ilmenite-type ZnSnO3 in R-3, (0001) surface, 14.3 Å film by rigid-ion Morse (force field) → surface energy 0.9 J m⁻²
L21 LaCu2In, point defect Pd_Cu, 1 in 16 by PET-MAD-S 1.6 (machine-learned potential) → energy of substitution -0.9 eV
Pt3S2Se4 in P3m1, #156, point defect V_Pt⁰ (site 3 of 3), 36-atom cell by DFT-LDA → density of states within about 0.4 eV of the Fermi energy 0.363 states/eV per atom
K2PdC2 in P-3m1, #164, point defect V_Pd⁰, 30-atom cell by HSE → computed maximum gap around the Fermi energy 2.424 eV, computed occupied-unoccupied gap 2.424 eV; vs lab value: K2PdC2 (P-3m1): optical gap = 2.55 eV (at the absorption edge's inflection point, at an unstated temperature, by diffuse reflectance, on a powder)
3C-SiC in F-43m, #216 by MACE-MPA-0 (machine-learned potential) → atomic volume 11 Å³/atom; vs lab value: volume = 10.35 Å³/atom (diffraction)
zinc-blende InP(110) slab, 10.5 Å film by r²SCAN → VBM depth below vacuum 5.4 eV; vs lab value: ionisation energy = 5.69 eV ((110) face, photothreshold)
ZrHf2TiO8 in Pm, #6 by DFT-LDA → computed Eg 3.4 eV
BAs, point defect O_As in a sheet, 1 in 16 by GGA-PBE → max. atomic spin moment ms 0.185 Bohr magnetons
beta-NiS by GGA-PBE → density of states within about 0.2 eV of the Fermi energy 0.519 states/eV per atom
Mg5ZnO6(010) slab in Cmmm, #65, 19.0 Å film by PBEsol+D3(BJ) (remark: doubtful: it includes the strain energy of another functional's geometry) → surface energy 1.5 J m⁻²
double perovskite Sr2CoReO6(100) slab, 5.6 Å film by GGA-PBE (remark: not the ground state) → surface energy 0.7 J m⁻²
ZrTiN2 in R-3m by optB88-vdW → density of states within about 0.4 eV of the Fermi energy 0.418 states/eV per atom